Simulation summary

NpCo2 in R-3m; DFT-PBEsol; mean atomic volume 13.0 A^3/atom [measured: NpCo2 (Fd-3m): volume 14.56 Å³/atom (diffraction)]
Al1 Nb4 in Fmmm, no. 69; DFT-r2SCAN; mean atomic volume 17.5 A^3/atom